Formula; Space group; Case; Functional; Result; measured
YInGa2O6; P-3m1; -; SevenNet-0+D3(BJ) (machine-learned potential); "elastic constant C44 85.35 GPa; Poisson's ratio from the Hill-averaged bulk and shear moduli 0.330; longitudinal sound velocity vl (polycrystalline) 6.453 km s⁻¹; vt (polycrystal) 3.248 km s⁻¹; Debye temperature from elastic constants 471.1 K"; -
ordered Cd0.5Zn0.5S; R3m; on the lattice of CdZnSe2; HSE06@PBE; calculated minimum direct energy gap 1.956 eV; -
CsGeI2Br; Pmmm; +2% uniaxial strain along [100], other dimensions held; DFT (PBE); "mean NN distance 3.162 Å; shortest Br–neighbor distance in the first coordination shell 2.764 Å; largest Br–ligand distance in the first coordination shell 2.764 Å"; -
Al3PAsSb; P3m1; -; GW (G0W0 from PBE); calculated energy gap 1.06 eV; -
alpha-cesium chloride; -; +0.75% biaxial strain in the (111) plane; DFT (PBEsol); "strain energy 0.287 meV atom⁻¹; half-trace of the in-plane stress tensor (compression negative) 0.241 GPa"; -
HfTi8; Amm2; +1% biaxial strain in the (001) plane; PET-MAD-S 1.6 (machine-learned potential); volume per atom 17.9 Å³/atom; -
TiTaRu2; P4/mmm; -; DFT (PBE); volume per atom 15.2 Å³/atom; -
ScAlN2; P3m1; +1.5% uniaxial strain along [0001]; DFT (r2SCAN); avg. transverse strain εT -0.473 %; -
In3ScAl2N6; P31m; -2.4% uniaxial strain along [11-20]; DFT (r2SCAN); calculated minimum direct energy gap 1.602 eV; -
B1 cadmium(II) sulfide; -; -; GW (G0W0 from PBE); calculated energy gap 0.88 eV; CdS (phase not stated): band gap = 2.43 eV (298 K, direct, bulk value)
NaInO2; R-3m; -; HSEsol; calculated minimum direct energy gap 2.152 eV; NaInO2 (rhombohedral delafossite, R-3m): band gap = 3.9 eV (powder, diffuse reflectance spectroscopy)
Zn4GeSi3N8; P-4; +1.6% biaxial strain in the (110) plane, other dimensions held; DFT (r2SCAN); "strain energy 8.090 meV atom⁻¹; half-trace of the in-plane stress tensor (compression negative) 7.683 GPa"; -